potassium ferrite (No. 61) by r2SCAN+U → spin moment per Fe atom 3.68 μB; vs expt.: ordered moment 3.91 μB (for Fe, neutron powder diffraction)